Computed values

formula & symmetry & system & lab value & method & remark & result \\
\hline
Co2CuSi2 & P4/mbm & - & - & LAK & - & density of states within about 0.2 eV of the Fermi level 0.294 states/eV per atom \\
Sc3SiO & Pm-3m & - & - & r²SCAN & - & density of states within about 0.4 eV of the Fermi level 0.845 states/eV per atom; highest zone-centre vibration of the computed cell 532.1 cm⁻¹ \\
HfPSe & Immm & - & - & PET-OMat-S (machine-learned potential) & without LO-TO splitting & highest zone-center phonon frequency 340 cm⁻¹ \\
TaIr2Cu & I4/mmm & - & - & PET-MAD-S 1.6 (machine-learned potential) & without LO-TO splitting & highest zone-center phonon frequency 185 cm⁻¹ \\
ZnCu6Si & P-6m2 & - & - & r2SCAN+rVV10 & - & density of states within about 0.2 eV of the Fermi level 0.280 states/eV per atom \\
Hf2ZrSSe5 & P3m1 & - & - & rVV10 & without LO-TO splitting & highest zone-center phonon frequency 300 cm⁻¹ \\
YFrTe2 & P63/mmc & - & - & LDA & without LO-TO splitting & highest zone-center phonon frequency 191 cm⁻¹ \\
Ag2PbSnCl6 & R3 & - & - & PBE0 & - & volume 29.1 Å³ per atom \\
BiCd2SbO6 & R-3 & - & - & r²SCAN & - & hole mass (harmonic mean over directions) 1.025 m_e \\
CeNiO3 & R-3c & - & - & GGA-PBEsol & not the ground state; doubtful & volume 10.7 Å³ per atom \\
LaMgNO & Pmc21 & - & - & r²SCAN & - & volume 16.3 Å³ per atom \\
NbHfN2 & P-6m2 & 1 + 1 superlattice & - & PBEsol+DMFT & - & largest lasting moment of a d shell in the paramagnet 0.000 μB; largest instantaneous moment of a d shell 1.575 μB; mass enhancement of the quasiparticles 1.021 \\
Na2Li2BaP2 & R-3m & - & - & GGA-PBEsol & - & shear modulus (Hill average) 26.96 GPa; Young's modulus (Hill average) 64.69 GPa; elastic constant C11 79.25 GPa; elastic constant C12 17.97 GPa; elastic constant C13 17.49 GPa \\
SrCaCl4 & Cmmm & - & - & PET-MAD-S 1.6 (machine-learned potential) & without LO-TO splitting & highest zone-center phonon frequency 247 cm⁻¹ \\
Ag2CuTaTe4 & P-42m & - & - & r2SCAN+D3(BJ)-ATM & - & formation energy -0.26 eV per atom \\
Ra4AsP3H4 & R3m & - & - & GGA-PBEsol & - & mean electron effective mass 0.48 electron masses \\
PdTe2 & Pa-3 & - & - & PBEsol+DMFT & - & largest lasting moment of a d shell in the paramagnet 0.037 μB; largest instantaneous moment of a d shell 0.789 μB; mass enhancement of the quasiparticles 1.028 \\
In4Cu2SbPTe4 & C222 & - & - & r²SCAN & without LO-TO splitting & highest zone-center phonon frequency 295 cm⁻¹ \\
thortveitite (Sc2Si2O7) & C2/m & -0.5% uniaxial strain along [001] & unstrained Sc2Si2O7 (C2/m): volume 11.47 Å³/atom (diffraction) & MACE-MPA-0+D3(BJ) (machine-learned potential) & - & volume 11.6 Å³ per atom \\
VZrSe4 & C2/m & - & - & r2SCAN+rVV10 & - & lowest optical phonon at the zone centre (negative if imaginary) 82.80 cm⁻¹ \\
Mg2CdP2 & P3m1 & - & - & GLLB-SC & - & hole mass (harmonic mean over directions) 0.398 m_e \\
TlLi3 & Fm-3m & at 3 GPa & TlLi3 (Fm-3m) at ambient pressure: volume 18.55 Å³/atom (diffraction) & SOGGA & - & volume 16.1 Å³ per atom \\
Ag2GeS3 & Cmc21 & - & formation enthalpy -198 kJ/mol, or -0.342 eV/atom (298 K, EMF) & GGA-PBEsol & - & formation energy -0.24 eV per atom \\
Ru3CuSc4 & Im-3m & - & - & PET-OMAD-S (machine-learned potential) & - & bulk modulus 128 GPa \\
Zn3Cd2BeTe6 & P3m1 & - & - & PET-OMat-S (machine-learned potential) & - & elastic constant C44 15.61 GPa; Poisson's ratio (Hill average) 0.309; longitudinal speed of sound in a polycrystal 3.414 km/s; transverse speed of sound in a polycrystal 1.794 km/s; elastic Debye temperature 191.0 K \\
InHf2N & P63/mmc & +3% biaxial strain in the (11-20) plane & - & GGA-PBEsol & without LO-TO splitting & highest zone-center phonon frequency 543 cm⁻¹ \\
InGe2NbO8 & I-4m2 & - & - & GGA-PBEsol & - & volume 11.4 Å³ per atom \\
Zn6SeS5 & P-62m & - & - & GGA-PBEsol & - & volume 16.4 Å³ per atom \\
ordered MoSe0.5Te1.5 & Pm & +3% uniaxial strain along [100], other dimensions held & - & r2SCAN+D3(BJ) & - & lowest optical phonon at the zone centre (negative if imaginary) 96.21 cm⁻¹ \\
Rh3ScB2 & P6/mmm & +4.5% shear strain between [0001] and [1-100] & - & MS-PBEl & - & density of states within about 0.2 eV of the Fermi level 0.403 states/eV per atom; energy relative to the unstrained cell 9.476 meV/atom; shear stress 5.345 GPa \\
SnPAsO6 & P312 & - & - & HISS & - & elastic Debye temperature 548.6 K \\
ordered Ge0.5Si3.5C & R3m & -1% biaxial strain in the (0001) plane & - & optB88-vdW & - & density of states within about 0.2 eV of the Fermi level 0.111 states/eV per atom \\